DFT results

When C12H12Br4CuN2 (P-1) (on the lattice of C12H12Cl4CuN2) is calculated with r2SCAN+D3(BJ)-ATM (remark: doubtful: a missing or small moment may come from starting with too little spin, or none), the DOS within ~0.4 eV of EF is 0.083 states/eV per atom. When Zr2OsCo (R-3m) (-3% biaxial strain in the (110) plane) is calculated with PBEsol (remark: not the ground state), the DOS within ~0.4 eV of EF is 0.682 states/eV per atom, the largest local magnetic moment (spin contribution) is 0.720 Bohr magnetons, the strain energy is 27.50 meV atom⁻¹ and the average in-plane stress (tensile positive) is -9.162 GPa. We ran PBEsol on KCoF3 (P4/mmm) (+1.5% uniaxial strain along [001]) and found that its DOS within ~0.4 eV of EF is 0.679 states/eV per atom, its largest local magnetic moment (spin contribution) is 2.636 Bohr magnetons, its strain energy is 0.765 meV atom⁻¹ and its uniaxial stress (tension positive) is 1.629 GPa. In the lab, unstrained KCoF3 (P4/mmm) shows an ordered moment of 3.33 μB (powder, for Co, neutron diffraction). When tungsten disilicide (Pnma) (-1.6% biaxial strain in the (001) plane) is calculated with LDA, the DOS within ~0.4 eV of EF is 0.106 states/eV per atom, the strain energy is 10.89 meV atom⁻¹ and the average in-plane stress (tensile positive) is -8.016 GPa. When ordered Sc4.5Al1.5N (P-3m1) (-1.5% biaxial strain in the (0001) plane) is calculated with PBEsol, the DOS within ~0.4 eV of EF is 0.735 states/eV per atom, the strain energy is 5.897 meV atom⁻¹ and the average in-plane stress (tensile positive) is -3.506 GPa. We ran r2SCAN on Y3Cu4Ge4 (Immm) (-1.5% uniaxial strain along [001]) (remark: doubtful: the average over energy may be far from the value at the Fermi level itself, and can even change the other way) and found that its DOS within ~0.4 eV of EF is 0.226 states/eV per atom. When MgHfPtZn (P4_2/mmc) is calculated with PBEsol, the DOS within ~0.4 eV of EF is 0.429 states/eV per atom. When NbPt3S3Se5 (P3m1) is calculated with rVV10, the DOS within ~0.4 eV of EF is 0.353 states/eV per atom. When Pt5Se6Te4 (P-3m1) (+0.75% uniaxial strain along [1-100]) is calculated with r2SCAN+D3(BJ), the DOS within ~0.4 eV of EF is 0.332 states/eV per atom, the strain energy is 0.467 meV atom⁻¹ and the uniaxial stress (tension positive) is 0.898 GPa. We ran r2SCAN on Pt3Rh2CuAl6 (Cmmm) and found that its DOS within ~0.4 eV of EF is 0.287 states/eV per atom. When In5GaNAs5 (Cm) (at 6 GPa) is calculated with LAK, the DOS within ~0.4 eV of EF is 0.067 states/eV per atom. We ran LAK on Ge3Bi2S6 (R3m) (at 0.5 GPa) and found that its DOS within ~0.4 eV of EF is 0.173 states/eV per atom.